Computed values

Mg2CuGaTe4 [I-42m] / DFT-HSE06 / computed smallest direct gap 1.890 eV
CuLiF2 [R-3m] / evGW0@r²SCAN / computed smallest direct gap 4.464 eV
Al2ZnO4 spinel, -0.75% axial strain in the [111] direction / DD-PBE0 / computed smallest direct gap 7.353 eV
wurtzite ZnS [P63mc], applied [0001]–[1-100] shear of +2.25% / DFT-HSE06 / computed smallest direct gap 3.429 eV [measured: unstrained ZnS (2H, P63mc): band gap = 3.91 eV (2 K, gap at Gamma)]
InGaAlSb3 [Cmc21] / DFT-r2SCAN / computed smallest direct gap 0.594 eV
Ge2Si [P3m1] / HSEsol / computed smallest direct gap 1.429 eV
NbFr2SeCl5 [I4mm], +1.5% axial strain in the [001] direction / TASK / computed smallest direct gap 2.456 eV
Al6PAs5 [P3m1] / HSE03 / computed smallest direct gap 2.358 eV
In2GeCl2Br2 [Immm] / LDA (VWN) / computed smallest direct gap 1.763 eV
SrBaRbO6Cl [R3m] / DD-r²SCANH / computed smallest direct gap 4.479 eV
3C-AlN, -2% axial strain in the [110] direction / DFT-HSE06 / computed smallest direct gap 5.585 eV / energy relative to the unstrained cell 4.648 meV/atom / uniaxial stress, positive in tension -7.186 GPa [measured: AlN (F-43m): smallest direct gap = 5.93 eV (film, spectroscopic ellipsometry)]
Au2Cs3Br [Immm] / DFT (LDA) / computed smallest direct gap 2.457 eV